Task: estimate the DFT-PBEsol result for zinc-blende MgSe in F-43m, cubic.
Answer: bulk modulus 48 GPa
In experiments on MgSe (Fm-3m), the bulk modulus is 62.8 GPa (powder, energy-dispersive X-ray diffraction under pressure).

Task: estimate the DFT-PBEsol result for InN3ScY in P3m1, trigonal.
Answer: bulk modulus 185 GPa

Q: What does PET-OMAD-S (machine-learned potential) give for Al5NbTaTi in P4/mmm, tetragonal?
A: The bulk modulus is 120 GPa.

Q: What does DFT-PBEsol give for wurtzite CdTe in P63mc (at 4.5 GPa)?
A: The bulk modulus is 62 GPa.
In experiments on CdTe (zincblende, F-43m) at ambient pressure, the bulk modulus is 42 GPa.

Task: estimate the DFT-PBEsol result for rock-salt LaTe.
Answer: bulk modulus 62 GPa
In the lab, it shows a bulk modulus of 60.6 GPa.

Task: estimate the PET-OMAD-S (machine-learned potential) result for zinc-blende CdSe.
Answer: bulk modulus 51 GPa
When CdSe (P63mc) is measured, the bulk modulus is 55 GPa.

Q: What does PET-OMat-S (machine-learned potential) give for HfN2Ti3 in Amm2, orthorhombic?
A: The bulk modulus is 192 GPa.

Q: What does DFT-PBEsol give for CuY in R-3m, rhombohedral?
A: The bulk modulus is 78 GPa.
In experiments on CuY (Pm-3m), the bulk modulus is 70.1 GPa (single crystal, from measured single-crystal elastic constants).

Task: estimate the DFT-PBEsol result for BN in F-43m.
Answer: bulk modulus 386 GPa
In experiments on BN (F-43m), the bulk modulus is 395 GPa (zinc blende, single crystal, 295 K, x-ray diffraction in diamond anvil cell).

Task: estimate the DFT-PBEsol result for AlAs.
Answer: bulk modulus 72 GPa
Experiment gives it a bulk modulus of 74 GPa (zincblende).

Q: What does SevenNet-l3i5 (machine-learned potential) give for CN3NbTi3 in P4mm, tetragonal?
A: The bulk modulus is 294 GPa.

Q: What does DFT-PBEsol give for Si7Sn in P-43m, cubic?
A: The bulk modulus is 84 GPa.

Q: What does DFT-PBEsol give for AlGa2Sb3 in I-4m2, tetragonal?
A: The bulk modulus is 52 GPa.

Task: estimate the DFT-PBEsol result for Heusler InLuPd2.
Answer: bulk modulus 127 GPa

Task: estimate the DFT-PBEsol result for C4Hf3Ti in Pm-3m, cubic.
Answer: bulk modulus 254 GPa

Task: estimate the PET-OMat-S (machine-learned potential) result for Ag3Ni in P-6m2, hexagonal.
Answer: bulk modulus 106 GPa